Computed values

LDA run on SnPtTe4 (P2/m), -3% biaxial strain in the (010) plane finished: calculated band gap = 0.00 eV
PBE run on Ni3Cd3Se4 (Pm), on the lattice of Ni3Cd3Te4 finished: calculated band gap = 0.00 eV
GFN1-xTB (tight binding) run on rhombohedral Ge4Si3C3 (No. 160), at 3 GPa finished: calculated band gap = 0.00 eV
r2SCAN0 run on AlGaAs2 (Pmn21) finished: calculated band gap = 2.75 eV
PBE run on Ga4AlAs5 (I-4m2) finished: calculated band gap = 0.44 eV [experimental value: Al0.2Ga0.8As (alloy, F-43m): band gap = 1.76 eV (film, low temperature, -400 mV bias, photocurrent onset)]
HSE06 run on orthorhombic GeTiO4 (No. 65), on the lattice of GeSiO4 finished: calculated band gap = 3.26 eV
PBE run on rhombohedral W4Ta3 (No. 146) finished: calculated band gap = 0.00 eV
PBE run on marcasite-type OsP2 (No. 58) finished: calculated band gap = 0.77 eV [experimental value: band gap = 1.2 eV (C18)]
PBE0@PBE run on tetragonal TlPO3 (No. 114) finished: calculated band gap = 5.18 eV
LAK run on Hf3TiN4 (I4/mmm) finished: calculated band gap = 0.00 eV
GW (G0W0 from LDA) run on hexagonal MoWSe4 (No. 187) (remark: doubtful) finished: calculated band gap = 1.30 eV [experimental value: Mo0.5W0.5Se2 (monolayer, P63/mmc): optical gap = 1.65 eV (monolayer, 12 K, photoluminescence)]
PBE run on triclinic SnZn4GeSi2N8 (No. 1) finished: calculated band gap = 1.94 eV